Calculated properties

According to r2SCAN, K2PbSi3O9 (P6_3/m, #176) has a magnetic moment of 0.00 Bohr magnetons per atom. At the r2SCAN level, Zr3C2Te (R-3m, #166) shows a heat of formation of -1.01 eV atom⁻¹. According to r2SCAN, B2O3 (C2/c) has a cell volume per atom of 10.0 Å^3/atom. Measurements on B2O3 (P3121) find a volume of 9.05 Å³/atom (diffraction). According to r2SCAN, Th5Be4Ga2Si5 (P3m1, #156) has a magnetic moment of 0.00 Bohr magnetons per atom. According to r2SCAN, the (001) surface of Fe3Au2 (I4/mmm) (slab: large) has an E_ad of F using r²SCAN of 0.38 eV. According to r2SCAN, quasi-harmonic to first order, Sc2MoSi2 (P4/mbm) has a direction-averaged linear expansion coefficient α_L(300 K) computed with the r2SCAN functional of 8.3 ×10⁻⁶ K⁻¹, an average linear thermal expansion coefficient from 300 to 1000 K calculated with r2SCAN of 9.1 ×10⁻⁶ K⁻¹, an average Grüneisen parameter at room temperature (r2SCAN) of 1.49, an isochoric temperature derivative of pressure at room temperature from r2SCAN of 3.20 MPa/K, an α_a (300 K, r2SCAN) of 7.2 ×10⁻⁶ K⁻¹ and an axial thermal expansivity along b at room temperature from r²SCAN of 7.2 ×10⁻⁶ K⁻¹. At the r2SCAN level, La2Pt (Pnma) shows a bulk modulus K of 52 GPa. At the r2SCAN level, Cs2TeBrClF4 (P-1, #2) shows a self-trapping energy E_ST of a hole of 1.21 eV and an ε_STH − ε_VBM of 2.67 eV. According to r2SCAN, CsBa4Hf2Ta3O16 (P4/mmm) has a cell volume per atom of 15.3 Å^3/atom. According to HSE06, Na3TaO4 (sodium orthotantalate) (I-43m, #217) has a calculated band gap E_g of 6.42 eV. According to r2SCAN, CaGa (I4_1/amd, #141) has a density of 3.49 g/cm3, a formation energy ΔE_cp relative to the most competing phases of 8 meV/atom, a cohesive energy per atom of 3.00 eV atom⁻¹ and a total DOS at the Fermi energy of 0.76 per eV per atom. At the r2SCAN level, the (11-23) surface plane of Zr7Mo5C12 (P-62m, #189) shows an E_surf of 2.40 J m⁻². At the r2SCAN level, PbAl4O7 (C2/c, #15) shows a bulk modulus K of 117 GPa. According to r2SCAN+rVV10, PtPb2Bi2 (P4bm) has a shear elastic modulus of 16 GPa and a modulus of elasticity of 44 GPa. At the r2SCAN level, Ti11VSi6 (P-31m) (remark: the magnetic order is undecided) shows a largest local moment of 0.79 μ_B, a J_s of 0.03 T, a magnitude of the spin polarization at the Fermi level of 15 % and a min(E_non-FM) − E_FM of 2 meV per magnetic atom. According to PBEsol, RbNa9Pt14Cu5Au (C2/m, #12) has a cell volume per atom of 17.1 Å^3/atom.